DFT results

rSCAN predicts that Al6AsP2Sb3 (Cm, no. 8) has an average electron effective mass of 0.16 m0. DFT-LDA gives AuGe2 (gold germanide) (Fm-3m, no. 225) a theoretical band gap Eg of 0.00 eV. DFT (PBE) predicts that δ-TaN (Fm-3m, no. 225) has an electronic DOS in a window of about ±0.2 eV centered on the Fermi energy of 0.425 states/eV per atom, a GH of 123.6 GPa, a Hill Young's modulus EH of 329.8 GPa, a stiffness matrix element C11 of 710.7 GPa, a stiffness matrix element C12 of 140.8 GPa and a stiffness matrix element C44 of 65.15 GPa. As measured, TaN (ε, P-62m) has a Young's modulus of 575.65 GPa (293 K). DFT (PBEsol) predicts that In2Al3N5 (indium aluminum nitride) (R3m, no. 160) (biaxially strained by +2% in the (0001) plane, cell otherwise fixed) has a directionally averaged hole effective mass (harmonic mean) of 0.485 m0, an elastic strain energy of 11.59 meV/atom and a ⟨σ∥⟩ (tension positive) of 7.349 GPa. HSE06@PBE gives cubic perovskite PbCsI3 (pressurized to 1 GPa) a theoretical band gap Eg of 1.54 eV. DFT (PBE) gives Ta5NbN6 (tantalum niobium nitride) (Cm, no. 8) (-1% axial strain in the [010] direction) an elastic strain energy of 2.216 meV/atom and a σ_uniaxial (tensile > 0) of -5.781 GPa. DFT (PBE) gives La3Cs3Si2Br4 (Cc, no. 9) (remark: without LO-TO splitting) a highest Γ-point phonon frequency of 287 cm^-1. PET-OMAD-S (machine-learned potential) predicts that Ta2Si3Ge (Amm2, no. 38) has a ΔHf of -0.42 eV/atom. DFT (PBEsol) gives Zn5SSe2Te2 (R3m, no. 160) a V/N of 23.9 A^3/atom. HSE06@PBE predicts that MgLu2S4 (I-42d) has a theoretical smallest valence-to-conduction band gap at the same k-point of 3.435 eV. GFN1-xTB (tight binding) gives SiC (I-4m2, no. 119) an electronic DOS in a window of about ±0.2 eV centered on the Fermi energy of 0.328 states/eV per atom. DFT-LDA predicts that rocksalt CsF (Fm-3m, no. 225) has an average electron effective mass of 0.39 m0. DFT (PBE) predicts that IrPdSi2 (Pmn21) has a V/N of 14.7 A^3/atom. DFT (PBE) predicts that WMoO5 (C2/m) (C2/m order with 86% unlike pairs) has an electronic DOS in a window of about ±0.4 eV centered on the Fermi energy of 0.346 states/eV per atom, a near-EF spin polarization of 4.97 % and a largest local magnetic moment (spin contribution) of 0.610 μ_B. MACE-MPA-0 (machine-learned potential) gives CsAgO (cesium silver oxide) (Cmcm, no. 63) a V/N of 30.7 A^3/atom. In experiments on CsAgO (I4/m), the volume is 27.01 Å³/atom (diffraction). DFT (PBE) gives InAlN2 (Pna21) (-1% uniaxial strain along [010]) a theoretical smallest valence-to-conduction band gap at the same k-point of 1.515 eV. In the lab, Al0.5In0.5N (alloy, wurtzite, P63mc) shows an optical gap of 2.56 eV (film, sputtered on sapphire, degenerate n-type 10^20-10^21 cm-3, Burstein-Moss shifted).